Simulation summary

Within PBEsol, cubic tripotassium bismuthide (+1% uniaxial strain along [110]) (remark: without LO-TO splitting) is found to have a highest optical phonon frequency at Γ of 113 cm^-1. Hf$_3$ZrO$_8$ (Amm2) (on the lattice of Hf3TiO8) was studied in r2SCAN, where its electron effective mass equals 1.10 m₀. Within HSE06@PBE, Zn$_3$S$_2$Se (Cc) is found to have a calculated band gap E$_g$ of 3.15 eV. indium monoarsenide (Immm) was studied in PBE, where its volume equals 23.8 Å³/atom. Measurements on InAs (F-43m) find a volume of 27.79 Å³/atom (diffraction). Cr$_2$VWMn$_4$ (R$\bar{3}$m) was studied in revPBE, where its density of states within about 0.2 eV of the Fermi energy equals 1.282 states/eV per atom. Within MACE-MPA-0 (machine-learned potential), palladium monoselenide (P4$_2$/m) is found to have a heat of formation of -0.33 eV per atom. Within PET-OMat-S (machine-learned potential), MgHgZn$_2$S$_4$ (P3m1) (-2.4% biaxial strain in the (0001) plane) is found to have a strain energy per atom of 8.609 meV atom⁻¹ and a half-trace of the in-plane stress tensor (compression negative) of -2.652 GPa. Within SevenNet-0+D3(BJ) (machine-learned potential), Sr2HfSnO6 (I4/m) (+1% uniaxial strain along [110]) is found to have a volume of 13.7 Å³/atom.